Task: estimate the r²SCAN+rVV10 result for strontium metaborate (SrB2O4) [#14].
Answer: G-modulus 76 GPa and Young modulus 189 GPa

Task: estimate the hybrid DFT (HSE06) result for kesterite CuInS4Zn2.
Answer: calculated VBM–CBM gap 2.0 eV

Task: estimate the DFT (r2SCAN) result for KNbO6Te [#76].
Answer: bulk modulus B 110 GPa

Task: estimate the r²SCAN+rVV10 result for Ca2MgTeSe2 [Immm].
Answer: G-modulus 33 GPa and Young modulus 82 GPa

Q: What does hybrid DFT (HSE06) give for B6N6Zn [#2]?
A: The calculated VBM–CBM gap is 0.5 eV.

Q: What does r²SCAN+U, without spin-orbit coupling, over all directions give for BaCoO6SrU [#2] (remark: or more)?
A: The electron effective mass m* is 50.00 mₑ.

Task: estimate the DFT (r2SCAN) result for Cu3Ge2Ir2 [#72].
Answer: mean atomic volume 13 Å³ per atom

Q: What does r²SCAN+rVV10 give for tellurium(IV) oxide (TeO2) [#60]?
A: The formation energy per atom is -1.1 eV/atom.
When TeO2 (P41212) is measured, the formation enthalpy is -322.7 kJ/mol.

Q: What does DFT (r2SCAN) give for KLa4O4Te3Tl [#65]?
A: The ⟨γ⟩_Wulff is 0.22 J/m², the proportion of the equilibrium particle surface occupied by the dominant facet type is 73 %, the flatness of the equilibrium crystal habit is 7.02, the elongation ratio of the Wulff shape is 1.06 and the E_f of a 5 nm nanoparticle is -2.614 eV/atom.

Q: What does r²SCAN+U give for O16V13 [#121]?
A: The calculated VBM–CBM gap is 0.0 eV.

Task: estimate the DFT (r2SCAN) result for C15 Al2Ca [#227].
Answer: calculated density 2.46 g/cm^3, decomposition energy ΔEd (compound minus competing phases) -31 meV/atom, crystal binding energy relative to isolated atoms 3.45 eV/atom and total density of states (TDOS) at EF 0.41 per eV per atom
In experiments on it, the density is 2.405 g/cm³ (X-ray density).

Q: What does DFT (r2SCAN) give for AsSc4Se3 [#164]?
A: The mean atomic volume is 20 Å³ per atom.

Task: estimate the DFT (r2SCAN) result for AlNY3 [#221].
Answer: calculated density 4.71 g/cm^3, decomposition energy ΔEd (compound minus competing phases) -74 meV/atom, crystal binding energy relative to isolated atoms 5.21 eV/atom and total density of states (TDOS) at EF 0.40 per eV per atom

Q: What does r²SCAN+U give for ilmenite NiTiO3 [R-3]?
A: The maximum local magnetic moment is 1.69 μB, the magnetic polarization J is 0.00 T and the energy by which FM order is favored over the best competing order is -2 meV per magnetic atom.
Measurements on it find an ordered moment of 2.3 μB (for Ni, neutron diffraction) and a saturation moment per atom of 0.446 μB (in a saturating field, 1.5 K, pulsed-field magnetisation).

Task: estimate the r²SCAN+rVV10 result for Sc5Se4Te4 [#12].
Answer: formation energy per atom -1.6 eV/atom

Task: estimate the DFT (r2SCAN) result for AuZnZr [#194].
Answer: calculated density 11.17 g/cm^3, decomposition energy ΔEd (compound minus competing phases) -11 meV/atom, crystal binding energy relative to isolated atoms 4.04 eV/atom and total density of states (TDOS) at EF 0.46 per eV per atom